Calculated properties

When unstrained ZnSe (P63mc) is measured, the volume is 22.39 Å³/atom (diffraction). With PET-MAD-S 1.6 (machine-learned potential), we obtain for wurtzite zinc(II) selenide in P63mc, no. 186 ((0001) in-plane biaxial strain of +0.75%) a volume of 23.0 Å³/atom.
Measurements on unstrained LuAuGe (P63mc) find a volume of 19.68 Å³/atom (diffraction). Calculations on LuAuGe in P63mc, no. 186 (+0.5% uniaxial deformation along [0001]) with GGA-PBE yield a volume of 20.5 Å³/atom.